Tb(SO4)(OH) (P21/c): theory against experiment

Volume
- calculated, DFT (r2SCAN): 11.12 Å³/atom
- lab: 11.14 Å³/atom (100 K, diffraction)